Simulation summary

V3B2 (space group P4/mbm), +1.5% shear deformation between [001] and [100]; DFT (r2SCAN); density of states within about 0.2 eV of the Fermi energy 0.330 states/eV per atom; E(ε) − E(0) 1.550 meV/atom; τ_shear 3.382 GPa
Hg2InAs (space group P6_3/mmc), 2 GPa; DFT (r2SCAN) (remark: doubtful); density of states within about 0.2 eV of the Fermi energy 0.208 states/eV per atom
CuAlAsI, atomically thin sheet, in-plane ε_xx = ε_yy = +4.8%; DFT-PBE; density of states within about 0.2 eV of the Fermi energy 0.582 states/eV per atom; mean in-plane stress (σ_xx + σ_yy)/2 (negative in compression) 2.221 N/m
Hf2CSi (space group R-3m), 2 GPa; optB88-vdW; density of states within about 0.2 eV of the Fermi energy 0.352 states/eV per atom
Cu2Te (cuprous telluride) (space group I4_1/amd); RPBE (remark: doubtful); density of states within about 0.2 eV of the Fermi energy 0.046 states/eV per atom
Ni2AgCu3 (space group Pm), (001)-plane biaxial strain: +1.2%; DFT (LDA); density of states within about 0.2 eV of the Fermi energy 0.604 states/eV per atom; E(ε) − E(0) 3.293 meV/atom; mean biaxial stress (tension positive) 3.920 GPa
beta-cobalt; DFT (r2SCAN); density of states within about 0.2 eV of the Fermi energy 0.667 states/eV per atom; average v_F 5.485 10⁵ m/s; spin polarization near the Fermi level -63.57 %; maximum local spin moment 1.981 μB [experimental value: Co (cubic close-packed (fcc), nanocrystalline, Fm-3m): ordered moment = 1.8 μB (film, 21.6 nm, for Co, 300 K, SQUID magnetometry)]
Fe3Ni (space group Pm-3m), at the lattice parameters of Fe3Pt; DFT-PBE; density of states within about 0.2 eV of the Fermi energy 1.222 states/eV per atom; average v_F 2.776 10⁵ m/s; spin polarization near the Fermi level -71.40 %; maximum local spin moment 2.700 μB
Cu4InBi (space group P-6m2), at 8 GPa; DFT-PBE; density of states within about 0.2 eV of the Fermi energy 0.321 states/eV per atom
SrYIr4C4 (space group F222), 4 GPa; DFT-PBEsol; density of states within about 0.2 eV of the Fermi energy 0.413 states/eV per atom
As2P5I3 (space group Cm), 4 GPa; DFT (LDA) (remark: doubtful); density of states within about 0.2 eV of the Fermi energy 0.328 states/eV per atom
InH2F (space group P4/mmm); DFT (LDA); density of states within about 0.2 eV of the Fermi energy 0.070 states/eV per atom